Simulation summary

tetragonal barium yttrium cobalt oxide (BaYCo2O5) in P4/mmm, No. 123 (no spin) was studied in MGGAC, where its theoretical band gap Eg equals 0.00 eV. monoclinic francium silver copper sulfide (FrAgCu2S2) in C2/c, No. 15 (P-1 order) was studied in HSE06 hybrid DFT, where its theoretical band gap Eg equals 2.85 eV. Within DFT (PBEsol), Fe2Ni in P-3m1 (-1% biaxial strain in the (11-20) plane) is found to have a theoretical band gap Eg of 0.00 eV. tetragonal MnGe4S5 in I4, No. 79 was studied in HISS (remark: not the ground state), where its theoretical band gap Eg equals 1.81 eV. Experimentally, CdS (P63mc) at ambient pressure has a band gap of 2.5 eV. rock-salt CdS (at 5 GPa) was studied in HSE06 hybrid DFT, where its theoretical band gap Eg equals 1.24 eV. cubic cesium rubidium silver fluoride (Cs2RbAgF6) in Fm-3m, No. 225 was studied in HSE06 hybrid DFT (remark: doubtful: a missing or small moment may come from starting with too little spin, or none), where its theoretical band gap Eg equals 0.00 eV. Within OFR2, rhombohedral BeCd3S2Se2 in R3m, No. 160 is found to have a theoretical band gap Eg of 0.97 eV. Within r2SCAN meta-GGA, tetragonal intermetallic RhPt5Ru4 in P4/mmm, No. 123 is found to have a theoretical band gap Eg of 0.00 eV. trigonal ordered Ta0.5Nb0.5WCo4 in P3m1, No. 156 (-1.5% uniaxial strain along [1-100]) was studied in r2SCAN meta-GGA, where its theoretical band gap Eg equals 0.00 eV. Within HSEsol, tetragonal ordered CaSnSe0.5S1.5 in I4/mmm, No. 139 is found to have a theoretical band gap Eg of 0.00 eV. Experiment gives N2 (Pa-3) an optical gap of 8.5 eV (film, 6 K, VUV absorption). Within r2SCAN meta-GGA, N in Immm is found to have a theoretical band gap Eg of 7.95 eV. triclinic Cu2ZnPbS2Se2 in P1, No. 1 was studied in WC, where its theoretical band gap Eg equals 0.00 eV. When Ba2BiTaO6 (R-3) is measured, the band gap is 3.2 eV (film, 40 nm, optical absorption). orthorhombic barium bismuth tantalum oxide (Ba2BiTaO6) in Pmm2, No. 25 (-2% uniaxial strain along [010]) was studied in HSE06@PBE, where its theoretical band gap Eg equals 3.00 eV. Experimentally, unstrained SnSe (orthorhombic, Pnma) has a band gap of 0.9 eV. Within DFT (PBEsol), SnSe in I4/m (+1.6% biaxial strain in the (001) plane) is found to have a theoretical band gap Eg of 0.79 eV. Within HSE06 hybrid DFT, MgMnCoPt in P42/mmc is found to have a theoretical band gap Eg of 0.00 eV. triclinic CH6N3O4Re in P-1, No. 2 (at 4 GPa) was studied in r2SCAN+D3(BJ), where its theoretical band gap Eg equals 3.41 eV. Within HSE06 hybrid DFT, monoclinic cadmium zinc tin oxide (CdZnSnO4) in P2/m, No. 10 is found to have a theoretical band gap Eg of 2.39 eV. monoclinic intermetallic V10NbW in C2/m, No. 12 (C2/m order) was studied in HSE06 hybrid DFT, where its theoretical band gap Eg equals 0.00 eV. Within HSE06 hybrid DFT, monoclinic ordered CaAlSi0.5Ge0.5O4F in C2, No. 5 is found to have a theoretical band gap Eg of 6.61 eV. Within HSE06 hybrid DFT, NiAs-type ZrTe is found to have a theoretical band gap Eg of 0.00 eV. tetragonal intermetallic VCrPt6 in P4/mmm, No. 123 (+0.75% biaxial strain in the (001) plane) was studied in HSE06 hybrid DFT, where its theoretical band gap Eg equals 0.00 eV. Within HSE06 hybrid DFT, rhombohedral In3GaBN5 in R3m, No. 160 is found to have a theoretical band gap Eg of 1.08 eV. Within r2SCAN meta-GGA, monoclinic platinum silver nickel silicide (Pt2AgNiSi4) in Pm, No. 6 (-1.5% biaxial strain in the (001) plane) is found to have a theoretical band gap Eg of 0.00 eV. Within DFT (PBEsol), rhombohedral Ba6Re2N6O in R-3, No. 148 is found to have a theoretical band gap Eg of 0.00 eV.